First-principles data

1. RhIrTe4 in No. 10: r2SCAN+rVV10 unscreened plasma energy of free electrons 4.84 eV, least unscreened plasma energy over polarisations 3.87 eV, lowest plasmon 19.35 eV, sunlight absorbed by an opaque piece 44 %, daylight through a 10 nm film 25 %, width of hyperbolic range 0.00 eV
2. Ba2Tb2Mn4O11 in No. 72: hybrid DFT (HSE06) (remark: 4f moments left out) sizes of the largest moments within atomic spheres (Mn) 3.26 μB
3. AsP3 in No. 6: hybrid DFT (HSE06) calculated band gap 0.56 eV
4. Sb2S3 in No. 166: r2SCAN+rVV10 electrons per atom (filled shells, Sb 5s) 1.9, band centre from the valence band top (filled shells, Sb 5s) -8.43 eV, electrons per atom (filled shells, Sb 5p) 2.3, electrons per atom (filled shells, S 3p) 4.6, band centre from the valence band top (filled shells, S 3p) -3.23 eV
5. Ti2PdPtCu2In2 in No. 115: DFT (r2SCAN) shear modulus 33.0 GPa, Young's modulus 92.4 GPa, Poisson ratio 0.40, density 9.93 g/cm³, hydrostatic bulk modulus 154 GPa, universal anisotropy index 7.9
6. SrCu2GeS4 in No. 121: r2SCAN shifted to the HSE06 gap calculated onset above band gap 0.85 eV, onset of direct absorption at 10 per μm 3.01 eV, direct absorption at 589 nm 0.0052 per μm, efficiency of an ideal solar cell 0.5 μm thick by direct absorption 6.1 %
7. Sr3NiNb2O9 in P-3m1: r2SCAN+U distance to the next valence band of its spin 0.03 eV
8. MgHfNb2N4 in No. 10: DFT (r2SCAN) colour CIELAB (L*) 80, colour CIELAB (a*) 2, colour CIELAB (b*) 24, colour CIELAB (C*) 24
9. HfPdIn in No. 189: DFT (r2SCAN) volume 19.1 Å³ per atom
10. TaNb14W in No. 65: DFT (r2SCAN) resistivity times mean free path along worst axis 6.43 ×10⁻¹⁶ Ω m²
11. La2YAlN in P4/mmm: r2SCAN+rVV10 elastic constant (C11) 155 GPa, elastic constant (C12) 26.8 GPa, elastic constant (C13) 45.2 GPa, elastic constant (C33) 150 GPa, elastic constant (C44) 55.4 GPa, elastic constant (C66) 34.6 GPa
12. InAsSe in No. 62: r2SCAN with spin–orbit coupling r2SCAN gap with the coupling 0.93 eV
13. Zr5Fe6Al in Immm: DFT (r2SCAN) magnetisation 0.46 T, spin polarisation at Fermi level -27 %
14. AcNiSbH in P3m1: DFT (r2SCAN) mean Bader charge (Ac) 1.79 e, mean Bader charge (Ni) -0.31 e, mean Bader charge (Sb) -0.98 e, mean Bader charge (H) -0.50 e
15. ScMnNiP2 in No. 119: DFT (r2SCAN) bulk modulus 134 GPa
16. Ti2CuB2 in No. 65: DFT (r2SCAN) interband ε2 (0.5 eV) 35, interband ε2 (0.75 eV) 26, interband ε2 (1 eV) 25, interband ε2 (1.25 eV) 20, interband ε2 (1.5 eV) 20, interband ε2 (2 eV) 18
17. TaNi4Cu in F-43m: DFT (r2SCAN) permittivity at 633 nm (ε1) -9.8, permittivity at 633 nm (ε2) 22
18. Y2MnPt3Si4 in No. 115: DFT (r2SCAN) (remark: metallic, and in good metals electrons carry most of the heat) bulk over shear modulus 2.38, longitudinal sound speed 5.03 km/s, transverse sound speed 2.61 km/s, mean sound speed 2.92 km/s, Debye temperature 338 K, minimum lattice thermal conductivity 0.86 W/(m K)
19. Nb3Mn2Al3 in No. 71: DFT (r2SCAN) plasma frequency 2.80 eV, rms Fermi velocity 3.10 ×10⁵ m/s, resistivity times mean free path 20.5 ×10⁻¹⁶ Ω m², lowest plasma frequency 1.94 eV, highest plasma frequency 3.57 eV, resistivity times mean free path along best axis 13.8 ×10⁻¹⁶ Ω m²
20. La2Rh2Ge in No. 15: DFT (r2SCAN) interband ε2 (3 eV) 18, interband ε2 (5 eV) 8.7
21. Li3USn2Se6 in C2/m: DFT (r2SCAN) electron mass (at 4° from a) 3.7 m_e, electron mass (along b) 13 m_e, electron mass (at 4° from the normal to the ab plane) 15 m_e
22. Mn2RuGe in F-43m: DFT (r2SCAN) nearest neighbours (Mn–Ge) 2.60 Å, nearest neighbours (Mn–Ru) 2.60 Å
23. YSF in No. 166: DFT (r2SCAN) volume 19.5 Å³ per atom [lab value: YSF (P63/mmc): volume 19.75 Å³/atom (diffraction)]
24. Gd2Sc2Tl2O in I4/mmm: DFT (r2SCAN) net moment 0.00 μB per atom